{"formula": "antifluorite Ag2Te", "sg": "#225", "xc": "r²SCAN+rVV10", "ρ_calc [g cm⁻³]": 7.75, "E_compound − E_competing phases [meV/atom]": 64, "N(E_F) [per eV per atom]": 0.00, "expt.": "density 8 g/cm³ (β, cubic, X-ray)"}
{"formula": "CsCu2Cl3 (cesium copper chloride)", "sg": "#63", "xc": "HSEsol", "magnetization M [Bohr magnetons per atom]": 0.00}
{"formula": "IrPTe", "sg": "#198", "xc": "DFT-HSE06", "calculated bandgap [eV]": 1.52}
{"formula": "YbIrH7 (ytterbium iridium hydride)", "sg": "#81", "xc": "r²SCAN+D4", "magnetization M [Bohr magnetons per atom]": 0.00}
{"formula": "Mn5Al8", "sg": "I4/mmm", "xc": "DFT-r2SCAN", "cell volume per atom [Å³/atom]": 14.8}
{"formula": "Be2MnO3 (beryllium manganese oxide)", "sg": "#9", "xc": "r²SCAN+U", "cell volume per atom [Å³/atom]": 8.7}
{"formula": "NaTl2LuF6", "sg": "Fm-3m", "xc": "DFT-HSE06", "magnetization M [Bohr magnetons per atom]": 0.00}
{"formula": "Mn3PdB4 (manganese palladium boride)", "sg": "#6", "xc": "DFT-r2SCAN", "magnetization M [Bohr magnetons per atom]": 0.00}
{"formula": "TiMnCoSn intermetallic", "sg": "#166", "xc": "DFT-PBEsol", "magnetization M [Bohr magnetons per atom]": 0.00}
{"formula": "Cd3ZnSe4", "sg": "I-42m", "xc": "r²SCAN+rVV10", "E_form [eV per atom]": -0.75}
{"formula": "FeBeB (iron beryllium boride)", "sg": "#189", "xc": "DFT-r2SCAN", "magnetization M [Bohr magnetons per atom]": 0.00}
{"formula": "Ca2Mn2AsCl5", "sg": "#115", "xc": "r²SCAN+U+rVV10", "cell volume per atom [Å³/atom]": 26.7}
{"formula": "COS", "sg": "#160", "xc": "r²SCAN+D4", "E_form [eV per atom]": -0.53}
{"formula": "ScMgNi4 intermetallic", "sg": "#216", "xc": "DFT-r2SCAN", "bulk modulus B_0 [GPa]": 150}
{"formula": "LiRuMoO6 (lithium ruthenium molybdenum oxide)", "sg": "#146", "xc": "DFT-r2SCAN", "ρ_calc [g cm⁻³]": 5.05, "E_coh [eV per atom]": 5.08}
{"formula": "Ca2Mg2As2O", "sg": "I4/mmm", "xc": "DFT-HSE06", "calculated bandgap [eV]": 1.72}
{"formula": "K2Ba2S3 (potassium barium sulfide)", "sg": "#199", "xc": "DFT-r2SCAN", "magnetization M [Bohr magnetons per atom]": 0.00}
{"formula": "Zr6Fe14Co8Zn intermetallic", "sg": "#160", "xc": "DFT-r2SCAN", "max. atomic moment [μ_B]": 2.89, "saturation magnetic polarisation J_s [T]": 1.30, "magnitude of the spin polarisation P at the Fermi energy [%]": 29, "min(E_non-FM) − E_FM [meV per magnetic atom]": 54}
{"formula": "NiCoS4 (nickel cobalt sulfide)", "sg": "#14", "xc": "DFT-PBE", "max. atomic moment [μ_B]": 0.73, "saturation magnetic polarisation J_s [T]": 0.00, "magnitude of the spin polarisation P at the Fermi energy [%]": 0.0}
{"formula": "Mn4Fe4N", "sg": "I4/mmm", "xc": "DFT-r2SCAN", "ρ_calc [g cm⁻³]": 6.89, "E_compound − E_competing phases [meV/atom]": 207, "E_coh [eV per atom]": 4.01, "N(E_F) [per eV per atom]": 0.35}
{"formula": "Fe2OF3", "sg": "#4", "xc": "r²SCAN+U", "ρ_calc [g cm⁻³]": 4.40, "E_compound − E_competing phases [meV/atom]": 33}
{"formula": "Ni2SeI", "sg": "#59", "xc": "r²SCAN+rVV10", "E_form [eV per atom]": -0.15}
{"formula": "CsCaSb (cesium calcium antimonide)", "sg": "#129", "xc": "an optimally tuned hybrid with spin-orbit coupling", "calculated bandgap [eV]": 2.76}
{"formula": "LiRu3Si2 (lithium ruthenium silicide)", "sg": "#139", "xc": "DFT-PBEsol", "ρ_calc [g cm⁻³]": 8.44, "N(E_F) [per eV per atom]": 0.72}
{"formula": "CsLiMoP2 (cesium lithium molybdenum phosphide)", "sg": "#119", "xc": "DFT-HSE06", "ρ_calc [g cm⁻³]": 4.03}
{"formula": "Mg(BF4)I", "sg": "#138", "xc": "DFT-PBEsol", "magnetization M [Bohr magnetons per atom]": 0.00}
{"formula": "beta-As2Te3", "sg": "R-3m", "xc": "r²SCAN+D4", "ρ_calc [g cm⁻³]": 6.20, "E_compound − E_competing phases [meV/atom]": 19, "expt.": "As2Te3 (monoclinic, C2/m): density 6.25 g/cm³"}
{"formula": "Y2Rh3PtSi4 (yttrium rhodium platinum silicide)", "sg": "#99", "xc": "DFT-r2SCAN", "E_form [eV per atom]": -1.17}
{"formula": "La2Mo2Co15 intermetallic", "sg": "#166", "xc": "the learned potential PET-OMATPES, at its own relaxed structure and not DFT's", "volume after relaxation with a machine learning potential [Å³/atom]": 13.45, "formation energy from a machine learning potential at its own optimized geometries [eV per atom]": 0.041, "MLIP energy above competing phases (MLIP-relaxed structures) [meV/atom]": 78}
{"formula": "CuHgSeI", "sg": "#7", "xc": "r²SCAN+rVV10", "ρ_calc [g cm⁻³]": 7.28, "E_coh [eV per atom]": 2.42}
{"formula": "Th3ON2Te3", "sg": "#115", "xc": "DFT-HSE06", "calculated bandgap [eV]": 0.33}
{"formula": "α-BeO", "xc": "r²SCAN+rVV10", "calculated bandgap [eV]": 8.54, "expt.": "band gap 10.6 eV (wurtzite)"}